Computed values

HfAu2 [I4/mmm]; r2SCAN; volume 18.3 Å^3/atom
trigonal Zr<sub>10</sub>Al<sub>6</sub>O [P-31m]; r2SCAN; volume 19.4 Å^3/atom
monoclinic BaPbSi<sub>2</sub>O<sub>6</sub> [P2<sub>1</sub>]; r²SCAN+rVV10; volume 15.4 Å^3/atom [expt.: BaPbSi2O6 (Cmcm): volume 15.51 Å³/atom (296 K, diffraction)]
Bi10Se3 [R-3m]; r²SCAN+rVV10; volume 32.8 Å^3/atom
monoclinic Cs<sub>24</sub>Pr<sub>7</sub>ScO<sub>24</sub> [Cm]; r²SCAN0; volume 27.9 Å^3/atom
tetragonal CuMg<sub>2</sub>GaS<sub>4</sub> [I-42m]; r2SCAN; volume 20.5 Å^3/atom
Li2FeBO4 [C2221]; HSE06; volume 9.4 Å^3/atom
RuAuSb6 [C2/m]; r²SCAN+rVV10; volume 26.4 Å^3/atom
rhombohedral Y<sub>6</sub>SbO<sub>12</sub> [R-3]; r2SCAN; volume 13.6 Å^3/atom
orthorhombic HfMnGe [Pnma]; r2SCAN; volume 16.5 Å^3/atom
cubic Cd<sub>2</sub>Ta<sub>2</sub>O<sub>7</sub> [Fd-3m]; r²SCAN+rVV10; volume 12.7 Å^3/atom [expt.: volume 12.71 Å³/atom (diffraction)]
trigonal SrMn<sub>2</sub>Sb<sub>2</sub> [P-3m1]; r²SCAN+rVV10; volume 27.8 Å^3/atom
InMo3Te3 [P63/m]; r²SCAN+rVV10; volume 25.4 Å^3/atom
In3SbS2 [Pmn21]; r²SCAN+rVV10; volume 24.6 Å^3/atom
orthorhombic Sr<sub>5</sub>Nb<sub>5</sub>O<sub>17</sub> [Immm]; PBEsol; volume 13.7 Å^3/atom [expt.: Sr5Nb5O17 (Pnnm): volume 13.62 Å³/atom (295 K, diffraction)]
beta-Mn-type Mo<sub>3</sub>Al<sub>2</sub>C; LDA; volume 13.0 Å^3/atom